Computed values

At the Stillinger-Weber (force field) level, Cd2SeTe in P3m1 shows a shear modulus (VRH average) of 24.31 GPa, a Young's modulus E in the Hill approximation of 62.29 GPa, a C11 of 80.79 GPa, a C12 of 32.24 GPa, a C13 of 28.69 GPa and a C33 of 86.10 GPa.

Experimentally, CrN (Fm-3m) has a Young's modulus of 400 GPa (B1-NaCl). Experimentally, CrN (Fm-3m) has a C11 of 540 GPa (film, X-ray diffraction strain analysis of a polycrystalline coating) and a Poisson's ratio of 0.22 (film). At the PET-OMat-S (machine-learned potential) level, cubic CrN (remark: not the ground state) shows a shear modulus (VRH average) of 136.0 GPa, a Young's modulus E in the Hill approximation of 332.6 GPa, a C11 of 452.0 GPa, a C12 of 73.58 GPa, a C44 of 108.8 GPa and a Poisson's ratio (Hill) of 0.223.

At the PET-OMat-S+D3(BJ) (machine-learned potential) level, BiAsSeTe2 in No. 160 shows a shear modulus (VRH average) of 20.53 GPa, a Young's modulus E in the Hill approximation of 52.30 GPa, a C11 of 72.58 GPa, a C12 of 19.41 GPa, a C13 of 27.86 GPa and a C33 of 52.57 GPa.

According to PET-OMat-S (machine-learned potential), ordered Cd0.5Hg0.5Se in No. 160 has a shear modulus (VRH average) of 14.45 GPa, a Young's modulus E in the Hill approximation of 38.96 GPa, a C11 of 66.93 GPa, a C12 of 32.91 GPa, a C13 of 28.34 GPa and a C33 of 70.70 GPa.

Measurements on InAs (F-43m) find a shear modulus of 28 GPa and a Young's modulus of 74 GPa. According to PBE, wurtzite InAs (remark: doubtful) has a shear modulus (VRH average) of 23.13 GPa, a Young's modulus E in the Hill approximation of 59.86 GPa, a C11 of 81.05 GPa, a C12 of 38.03 GPa, a C13 of 24.94 GPa and a C33 of 97.38 GPa.

According to PET-OMAD-S (machine-learned potential), ordered Ta0.5Nb0.5C in No. 187 has a shear modulus (VRH average) of 77.90 GPa, a Young's modulus E in the Hill approximation of 210.9 GPa, a C11 of 316.8 GPa, a C12 of 273.3 GPa, a C13 of 86.57 GPa and a C33 of 650.8 GPa.

According to GFN1-xTB (tight binding), zinc blende Si0.5Ge0.5 in No. 216 has a shear modulus (VRH average) of 39.32 GPa, a Young's modulus E in the Hill approximation of 100.7 GPa and a relative energy vs. the Pmc21 polymorph of 15.67 meV per atom.

In the lab, SnTe (Fm-3m) shows a shear modulus of 20.8 GPa (isotropic average of measured elastic constants), a Young's modulus of 51.2 GPa (ultrasonic pulse echo), a C11 of 112.5 GPa (298 K), a C12 of 7.5 GPa (298 K), a C44 of 11.72 GPa (298 K) and a Poisson's ratio of 0.3 (ultrasonic pulse echo). According to r²SCAN, rock salt SnTe has a shear modulus (VRH average) of 29.64 GPa, a Young's modulus E in the Hill approximation of 72.98 GPa, a C11 of 127.6 GPa, a C12 of 4.13 GPa, a C44 of 17.25 GPa and a Poisson's ratio (Hill) of 0.231.

Measurements on InN (P63mc) find a C12 of 104 GPa (wurtzite, 300 K). Measurements on InN (P63mc) find a C11 of 225 GPa (film, grazing-incidence inelastic x-ray scattering), a C13 of 108 GPa (film, grazing-incidence inelastic x-ray scattering) and a C33 of 265 GPa (film, grazing-incidence inelastic x-ray scattering). At the PW91 level, hexagonal InN shows a shear modulus (VRH average) of 52.59 GPa, a Young's modulus E in the Hill approximation of 138.0 GPa, a C11 of 199.9 GPa, a C12 of 94.36 GPa, a C13 of 76.65 GPa and a C33 of 206.6 GPa.

According to SevenNet-l3i5 (machine-learned potential), ordered GaP0.5Sb0.5 in No. 115 has a shear modulus (VRH average) of 30.23 GPa, a Young's modulus E in the Hill approximation of 77.17 GPa, a C11 of 103.7 GPa, a C12 of 31.84 GPa, a C13 of 41.94 GPa and a C33 of 80.43 GPa.

At the PBEsol level, YLaSi2O7 in No. 5 shows a shear modulus (VRH average) of 45.58 GPa, a Young's modulus E in the Hill approximation of 122.2 GPa, a Poisson's ratio (Hill) of 0.341, an aggregate compressional wave velocity VP of 6.557 km s⁻¹ and a transverse acoustic velocity vT in polycrystalline form of 3.225 km s⁻¹.

According to rev-vdW-DF2, H2CdO2 in No. 164 has a shear modulus (VRH average) of 23.98 GPa, a Young's modulus E in the Hill approximation of 61.71 GPa, a C11 of 110.4 GPa, a C12 of 53.54 GPa and a C13 of 23.06 GPa.

According to PBE, TiCuAl in No. 156 (remark: doubtful) has a shear modulus (VRH average) of 40.59 GPa, a Young's modulus E in the Hill approximation of 107.9 GPa, a C11 of 156.4 GPa, a C12 of 73.94 GPa, a Poisson's ratio (Hill) of 0.330 and an aggregate compressional wave velocity VP of 5.594 km s⁻¹.

According to PET-OMat-S (machine-learned potential), PrAuCd in P63/mmc has a shear modulus (VRH average) of 19.87 GPa, a Young's modulus E in the Hill approximation of 53.78 GPa, a C11 of 114.0 GPa, a C12 of 75.86 GPa, a C13 of 39.27 GPa and a C33 of 62.25 GPa.

At the MACE-MPA-0 (machine-learned potential) level, MgZn5O6 in Cm shows a shear modulus (VRH average) of 40.90 GPa and a Young's modulus E in the Hill approximation of 111.0 GPa.

At the MACE-MPA-0 (machine-learned potential) level, Mg6ZnSe7 in R-3m shows a shear modulus (VRH average) of 37.86 GPa, a Young's modulus E in the Hill approximation of 94.52 GPa, a C11 of 115.3 GPa, a C12 of 38.41 GPa, a C13 of 34.26 GPa and a C33 of 118.9 GPa.

At the PET-OMAD-S (machine-learned potential) level, ordered Zr0.5Ti0.5C in No. 123 shows a shear modulus (VRH average) of 145.0 GPa, a Young's modulus E in the Hill approximation of 357.6 GPa, a C11 of 415.7 GPa, a C12 of 167.3 GPa, a C13 of 87.57 GPa and a C33 of 493.5 GPa.

In experiments on Al (Fm-3m), the shear modulus is 27 GPa (291 K), the Young's modulus is 68.9 GPa (fcc), the C11 is 108 GPa (fcc), the C12 is 61 GPa (fcc, single crystal) and the C44 is 28.4 GPa (cubic, single crystal). According to EAM (force field), Al in Fm-3m has a shear modulus (VRH average) of 29.43 GPa, a Young's modulus E in the Hill approximation of 78.43 GPa, a C11 of 112.7 GPa, a C12 of 60.74 GPa and a C44 of 32.00 GPa.

At the MACE-MPA-0 (machine-learned potential) level, Cu3Au-type NaPb3 shows a shear modulus (VRH average) of 12.13 GPa, a Young's modulus E in the Hill approximation of 32.46 GPa, a C11 of 46.21 GPa, a C12 of 27.04 GPa, a C44 of 14.19 GPa and a Poisson's ratio (Hill) of 0.338.

When Ge (Fd-3m) is measured, the shear modulus is 52 GPa (diamond cubic, 300 K, square root of c44(c11-c12)/2 from single-crystal constants), the Young's modulus is 130 GPa, the C11 is 126 GPa (diamond, 300 K), the C12 is 48 GPa (diamond) and the C44 is 67.3 GPa (single crystal, 298 K). At the LDA level, diamond-cubic Ge in No. 227 shows a shear modulus (VRH average) of 55.35 GPa, a Young's modulus E in the Hill approximation of 132.5 GPa, a C11 of 128.0 GPa, a C12 of 45.39 GPa and a C44 of 67.34 GPa.

At the MACE-MPA-0 (machine-learned potential) level, BaPbNb2O6 in P4/mmm shows a shear modulus (VRH average) of 56.62 GPa, a Young's modulus E in the Hill approximation of 152.6 GPa, a C11 of 285.8 GPa, a C12 of 110.2 GPa, a C13 of 114.4 GPa and a C33 of 257.8 GPa.

According to PBE, Sc4GaN5 in I4/mmm has a shear modulus (VRH average) of 142.6 GPa, a Young's modulus E in the Hill approximation of 344.3 GPa, a C11 of 400.7 GPa, a C12 of 63.01 GPa and a C13 of 121.0 GPa.

According to PBE, Ba2AlTaO6 in No. 123 has a shear modulus (VRH average) of 104.7 GPa, a Young's modulus E in the Hill approximation of 256.7 GPa, a C11 of 309.0 GPa, a C12 of 99.85 GPa and a C13 of 99.34 GPa.

In the lab, W (Im-3m) shows a shear modulus of 161 GPa (polycrystal, 293 K) and a Young's modulus of 390 GPa (fiber). In the lab, W (phase not stated) shows a Poisson's ratio of 0.28 (nominal handbook value). According to MEAM (force field), W in No. 225 (remark: doubtful: the cell is unstable against strain in DFT) has a shear modulus (VRH average) of 38.41 GPa, a Young's modulus E in the Hill approximation of 110.5 GPa, a C11 of 307.9 GPa, a C12 of 294.7 GPa, a C44 of 98.74 GPa and a Poisson's ratio (Hill) of 0.438.